{"formula": "Ni5Ir2GaSi2", "sg": "P4/mbm", "xc": "DFT (r2SCAN)", "atomic volume [Å³/atom]": 11.9}
{"formula": "Ni3(SeO3)3·H2O", "sg": "P-1, no. 2", "xc": "r2SCAN+U", "atomic volume [Å³/atom]": 12.3, "experimental value": "volume 12.18 Å³/atom (diffraction)"}
{"formula": "strontium carbide SrC8", "sg": "Fddd, no. 70", "xc": "DFT (r2SCAN)", "atomic volume [Å³/atom]": 11.4}
{"formula": "Zr-Cu-Au-Ga compound Zr2CuAuGa2", "sg": "P3m1, no. 156", "xc": "DFT (r2SCAN)", "atomic volume [Å³/atom]": 17.6}
{"formula": "Pd-Cu-Ag-Au compound Pd4CuAgAu2", "sg": "P4/mmm, no. 123", "xc": "DFT (r2SCAN)", "atomic volume [Å³/atom]": 15.4}
{"formula": "thallium bismuth chloride TlBiCl4", "sg": "C2/c, no. 15", "xc": "r2SCAN+rVV10", "atomic volume [Å³/atom]": 32.5}
{"formula": "Ba-Mg-Ni compound BaMg2Ni9", "sg": "R-3m, no. 166", "xc": "DFT (r2SCAN)", "atomic volume [Å³/atom]": 13.8}
{"formula": "ScSn5", "sg": "Cmmm", "xc": "DFT (r2SCAN)", "atomic volume [Å³/atom]": 25.6}
{"formula": "La-Mg-Ga compound LaMg2Ga6", "sg": "P6/mmm, no. 191", "xc": "DFT (r2SCAN)", "atomic volume [Å³/atom]": 21.4}
{"formula": "potassium europium beryllium fluoride K2EuBe2F8", "sg": "R-3m, no. 166", "xc": "DFT (r2SCAN)", "atomic volume [Å³/atom]": 13.1}
{"formula": "La(SO4)(OH)", "sg": "P2_1/c, no. 14", "xc": "DFT (r2SCAN)", "atomic volume [Å³/atom]": 12.1}
{"formula": "Sr3CaCl4F4", "sg": "P4mm, no. 99", "xc": "DFT (r2SCAN)", "atomic volume [Å³/atom]": 19.1}
{"formula": "Hf2TiZn3", "sg": "P4/mmm", "xc": "DFT (r2SCAN)", "atomic volume [Å³/atom]": 16.8}
{"formula": "zirconium palladium silicide Zr3Pd2Si4", "sg": "C2/m, no. 12", "xc": "DFT (r2SCAN)", "atomic volume [Å³/atom]": 16.6}
{"formula": "rubidium sodium cadmium fluoride Rb4NaCd3F12", "sg": "Im-3m, no. 229", "xc": "DFT (r2SCAN)", "atomic volume [Å³/atom]": 16.9}
{"formula": "SrAu2SiTe4", "sg": "I222, no. 23", "xc": "r2SCAN+rVV10", "atomic volume [Å³/atom]": 31.1}